Computed values

Crystal & Symmetry & System & experiment & Functional & Result \\
\hline
LiLaTa$_2$O$_7$ & I$\bar{4}$m2 & - & - & PBEsol+U & computed smallest valence-to-conduction band gap at the same k-point 2.406 eV \\
Ge$_3$ZrO$_8$ & Amm2 & same cell size and shape as Hf$_3$ZrO$_8$ & - & PBE & mean NN distance 1.936 Å; mean distance d$_{avg}$ of the 4 nearest atoms from the Ge site 1.952 Å \\
breithauptite (NiSb) & - & uniaxially strained by +1% along [0001] & unstrained NiSb (P63/mmc): volume 17.28 Å³/atom (diffraction) & LAK & volume per atom 18.2 Å³/atom \\
CdZnS2 & R3m & - & - & PBEsol+D3 & softest optical mode frequency at q = 0 (negative if unstable) 53.16 cm⁻¹ \\
ScTaO$_4$ & Cmmm & -3% (100) biaxial strain, out-of-plane dimension fixed & - & MACE-MPA-0 (machine-learned potential) & strain energy E$_s$ 35.88 meV per atom; half-trace of the in-plane stress tensor (compression negative) -17.08 GPa \\
LaAgCoGe$_2$ & I$\bar{4}$m2 & - & - & PET-OMat-S (machine-learned potential) & elastic stiffness constant C$_{44}$ 56.31 GPa \\
Mg$_3$Zn$_4$S$_2$Se$_5$ & R3m & - & - & PBE & lattice parameter a 4.067 Å; cell parameter along the c axis 70.09 Å; theoretical density 3.936 g cm⁻³; mean NN distance 2.468 Å; minimum distance from Se to its nearest neighbors 2.478 Å; longest Se–X distance (X = first-shell neighbor) 2.597 Å \\
B2 RhAl & - & at 5 GPa & - & PBEsol & average DOS within approximately ±0.2 eV of the Fermi level 0.254 states/eV per atom; average Fermi velocity 5.864 10⁵ m/s; Drude plasma energy ħω_p averaged over directions 4.968 eV; orientationally averaged ρλ figure of merit 16.92 10⁻¹⁶ Ω m² \\